{"formula": "Sb₂STe₂", "case": "freestanding sheet", "xc": "PBEsol", "remark": "doubtful", "E_vac − E_CBM [eV]": 4.91}
{"formula": "wurtzite ZnO", "sg": "P6₃mc, No. 186", "case": "(101̄0) surface, 5.7 Å thick layer", "xc": "PBE", "valence band maximum below the vacuum level [eV]": 5.81, "measured": "ionisation energy 7.82 eV ((10-10) face)"}
{"formula": "InI", "sg": "C2/c, No. 15", "case": "substitutional cadmium impurity at the indium site, on 1 of 14 sublattice sites", "xc": "PBEsol", "energy of substitution [eV]": 0.78}
{"formula": "BiSbSTe₂", "sg": "Cm, No. 8", "xc": "HSE06@PBE", "calculated band gap [eV]": 0.45}
{"formula": "WZ GaAs", "case": "(112̄0) surface, 4.0 Å thick layer", "xc": "HSE06@PBE", "E_vac − E_CBM [eV]": 3.46, "measured": "GaAs (F-43m): electron affinity 4.07 eV (p-type)"}
{"formula": "wurtzite InSb", "sg": "P63mc", "case": "(10-10) surface, 4.1 Å film", "xc": "PBE", "mean distance to the closest neighbouring atom [angstrom]": 2.853, "z_max − z_min of the slab's atomic positions [angstrom]": 2.273, "minimum distance between any two atoms [angstrom]": 2.853}
{"formula": "rock-salt ScN", "case": "substitutional tungsten impurity at the scandium site, on 1 of 16 sublattice sites", "xc": "MACE-MPA-0 (machine-learned potential)", "energy of substitution [eV]": 2.47}
{"formula": "B₂SbAs", "sg": "P4̄m2, No. 115", "xc": "PET-OMAD-S (machine-learned potential)", "volume [A^3/atom]": 15.6}
{"formula": "HfWO₄", "sg": "Pc, No. 7", "case": "substitutional fluorine impurity at the oxygen site (site 4 of 4), on 1 of 16 sublattice sites", "xc": "PBEsol", "near-Fermi-level density of states (DOS, window half-width ≈ 0.4 eV) [states/eV per atom]": 0.349}
{"formula": "NiCu", "case": "slab model of the (112̄0) surface, ~7 Å slab cut parallel to the {110} planes of the cubic parent structure", "xc": "PBEsol", "net spin moment [μB/atom]": 0.19}
{"formula": "SrCaSbI", "sg": "P4/mmm, No. 123", "case": "(1 1 0) surface, 6.6 Å thick layer", "xc": "PBE+D4", "valence band maximum below the vacuum level [eV]": 3.95}
{"formula": "Si5C3", "sg": "P-43m", "xc": "MEAM (force field)", "bulk modulus K [GPa]": 150}
{"formula": "1T-HfSe₂", "sg": "P3̄m1, No. 164", "case": "freestanding sheet, 2 ML", "xc": "optB88-vdW", "me* [m0]": 0.34}
{"formula": "Al2TeSe", "sg": "R3m", "case": "sheet, 1 layer", "xc": "HSE06@PBE", "remark": "doubtful", "valence band maximum below the vacuum level [eV]": 5.73}
{"formula": "NbMo3S8", "sg": "Pmm2", "xc": "revTPSS", "near-Fermi-level density of states (DOS, window half-width ≈ 0.4 eV) [states/eV per atom]": 0.235}
{"formula": "ordered Ge₀.₅SiSn₀.₅C", "sg": "Imm2, No. 44", "case": "(1 0 0) surface, 9.3 Å thick layer", "xc": "r²SCAN", "specific surface energy [J m⁻²]": 1.64}
{"formula": "ordered W₀.₅Mo₀.₅Se₀.₅Te₁.₅", "sg": "P2₁/m, No. 11", "xc": "HSE06@PBE", "calculated band gap [eV]": 1.16}
{"formula": "In2AlP2Sb", "sg": "Imm2", "case": "(010) surface, 6.3 Å film", "xc": "PBEsol", "workfunction [eV]": 4.64}
{"formula": "MgZn3I8", "sg": "P-3m1", "xc": "PET-MAD-S 1.6+D3(BJ) (machine-learned potential)", "formation energy [eV atom⁻¹]": -0.99}
{"formula": "PbSn₃O₈", "sg": "Cmmm, No. 65", "case": "(0 1 0) surface, 6.9 Å thick layer", "xc": "revPBE+D3(BJ)", "E_vac − E_CBM [eV]": 7.10}
{"formula": "Ge₂SiC", "sg": "P3m1, No. 156", "case": "(112̄0) surface, 5.3 Å thick layer", "xc": "LDA", "remark": "doubtful", "near-Fermi-level density of states (DOS, window half-width ≈ 0.2 eV) [states/eV per atom]": 0.199}
{"formula": "InGaAlN3", "sg": "P21", "xc": "rev-vdW-DF2", "calculated band gap [eV]": 1.53}
{"formula": "ordered In₀.₇₅Ga₀.₂₅Te₀.₅Se₀.₅", "sg": "C2, No. 5", "case": "(1 0 0) surface, 4.1 Å thick layer", "xc": "PBEsol", "E_vac − E_CBM [eV]": 4.05}
{"formula": "alpha-PbF₂", "xc": "HSE06", "calculated band gap [eV]": 5.72, "measured": "PbF2 (cubic, Fm-3m): band gap 5.0 eV"}
{"formula": "ordered InBr₀.₅I₀.₅", "sg": "Amm2, No. 38", "xc": "r²SCAN", "remark": "doubtful: it includes the strain energy of another functional's geometry", "formation energy [eV atom⁻¹]": -0.73}
{"formula": "LaCuOSe", "sg": "P4/nmm, No. 129", "case": "(1 0 0) surface, 4.1 Å thick layer", "xc": "rVV10", "valence band maximum below the vacuum level [eV]": 4.14}
{"formula": "ordered Zr₀.₅Ti₀.₅O₂", "sg": "I4₁/amd, No. 141", "xc": "PBE", "formation energy [eV atom⁻¹]": -3.19, "measured": "ZrTiO4 (orthorhombic alpha-PbO2 type, disordered, Pbcn): formation enthalpy -2015 kJ/mol (powder, 298 K, oxide-melt solution calorimetry with tabulated oxide enthalpies)"}
{"formula": "wurtzite InN", "sg": "P6₃mc, No. 186", "case": "(101̄0) surface, 12.2 Å thick layer", "xc": "LDA", "specific surface energy [J m⁻²]": 1.53}
{"formula": "V₅B₂Si", "sg": "I4/mcm, No. 140", "xc": "LAK", "remark": "doubtful: it includes the strain energy of another functional's geometry", "formation energy [eV atom⁻¹]": -0.74}
{"formula": "ordered Cd₀.₂₅Zn₀.₇₅O", "sg": "P3m1, No. 156", "case": "(112̄0) surface, 4.9 Å thick layer", "xc": "r²SCAN", "remark": "doubtful: it includes the strain energy of another functional's geometry", "specific surface energy [J m⁻²]": 1.03}
{"formula": "LiScBi₂O₇", "sg": "C2, No. 5", "case": "substitutional nitrogen impurity at the oxygen site (site 3 of 4), x_N = 14.3%", "xc": "PBE", "lattice parameter c [angstrom]": 5.489, "average nearest-neighbor distance at the 2-coordinate dopant site [angstrom]": 2.229}
{"formula": "Al6P2NAs3", "sg": "P31m", "case": "Er substituting for Al (site 1 of 3), 1 in 18", "xc": "HSE06+D3(BJ)", "remark": "doubtful", "calculated largest energy gap near the Fermi level [eV]": 1.277}